{"formula": "CS2", "sg": "No. 136", "case": "1 GPa", "xc": "r2SCAN+rVV10", "a-axis length [angstrom]": 4.997, "cell length c [angstrom]": 5.657, "mass density [g cm⁻³]": 1.790, "average nearest-neighbor distance ⟨d_NN⟩ [angstrom]": 1.550, "smallest first-neighbour distance of carbon [angstrom]": 1.550, "distance from carbon to the furthest atom in its first coordination sphere [angstrom]": 1.550, "experiment": "CS2 (Cmce) at ambient pressure: density = 1.554 g/cm³"}
{"formula": "MnZrO3", "sg": "No. 161", "xc": "r2SCAN", "a-axis length [angstrom]": 5.393, "cell length c [angstrom]": 14.46, "mass density [g cm⁻³]": 5.313, "average nearest-neighbor distance ⟨d_NN⟩ [angstrom]": 2.062, "smallest first-neighbour distance of manganese [angstrom]": 2.101, "distance from manganese to the furthest atom in its first coordination sphere [angstrom]": 2.328}
{"formula": "Ni2Mo3O8", "sg": "No. 186", "case": "under biaxial strain of +1% in the (0001) plane", "xc": "r2SCAN", "remark": "doubtful: this method may have relaxed the cell to another structure than the given one", "a-axis length [angstrom]": 5.812, "cell length c [angstrom]": 10.02, "mass density [g cm⁻³]": 6.044, "average nearest-neighbor distance ⟨d_NN⟩ [angstrom]": 1.963, "smallest first-neighbour distance of oxygen [angstrom]": 1.863, "distance from oxygen to the furthest atom in its first coordination sphere [angstrom]": 2.157, "experiment": "unstrained Ni2Mo3O8 (P63mc): a = 5.747, c = 9.863 Å (15 K, neutron powder diffraction)"}
{"formula": "BaMgSeSO8", "sg": "No. 146", "case": "2.5 GPa", "xc": "HSE06", "a-axis length [angstrom]": 4.927, "cell length c [angstrom]": 22.02, "mass density [g cm⁻³]": 4.312, "average nearest-neighbor distance ⟨d_NN⟩ [angstrom]": 1.703, "smallest first-neighbour distance of selenium [angstrom]": 1.632, "distance from selenium to the furthest atom in its first coordination sphere [angstrom]": 1.647}